DFT results

Q: What does AM05 give for ordered PbS0.4Se0.6 (space group #139) ((001) plane strained biaxially by -1.5%)?
A: The atomic volume is 26.8 A^3/atom.

Task: estimate the PBEsol result for hcp Co (space group P63/mmc).
Answer: atomic volume 10.4 A^3/atom
In the lab, it shows a volume of 11.08 Å³/atom (diffraction).

Q: What does MACE-MPA-0 (machine-learned potential) give for TiCr5Se6 (space group #162)?
A: The atomic volume is 19.0 A^3/atom.

Task: estimate the r2SCAN+SOC result for Ca2Pd3Cu (space group #166).
Answer: atomic volume 18.2 A^3/atom

Q: What does PBEsol give for Rb2K2CdBi2 (space group #166)?
A: The atomic volume is 47.8 A^3/atom.

Task: estimate the rMS-RPBEl result for La2AuGe (space group #38).
Answer: atomic volume 27.5 A^3/atom

Q: What does r²SCAN give for BaSi2 (space group #141)?
A: The atomic volume is 25.8 A^3/atom.
In the lab, BaSi2 (P-3m1) shows a volume of 25.20 Å³/atom (diffraction).

Q: What does PBEsol give for BaV2O6 (space group #55)?
A: The atomic volume is 12.8 A^3/atom.

Task: estimate the PET-OMAD-S (machine-learned potential) result for RhNiSi4 (space group R-3m).
Answer: atomic volume 14.0 A^3/atom

Q: What does SevenNet-l3i5 (machine-learned potential) give for V4GaSi (space group P4/mmm)?
A: The atomic volume is 13.6 A^3/atom.

Task: estimate the PET-MAD-S 1.6 (machine-learned potential) result for ordered AlP0.5Sb0.5 (space group #26).
Answer: atomic volume 24.7 A^3/atom

Q: What does PET-OMat-S (machine-learned potential) give for ordered Si0.5Ge0.25Sn0.25 (space group #8)?
A: The atomic volume is 25.8 A^3/atom.

Q: What does PBEsol give for BaSrCa3Te5 (space group Cm)?
A: The atomic volume is 34.2 A^3/atom.

Q: What does PBEsol give for Ag2Zn5Al (space group #139)?
A: The atomic volume is 14.9 A^3/atom.

Task: estimate the r²SCAN result for Mg2In2O5 (space group #160) (uniaxial strain ε = +1.5% along [0001]).
Answer: atomic volume 13.0 A^3/atom

Q: What does r²SCAN give for In3GaP3Sb (space group #8)?
A: The atomic volume is 26.4 A^3/atom.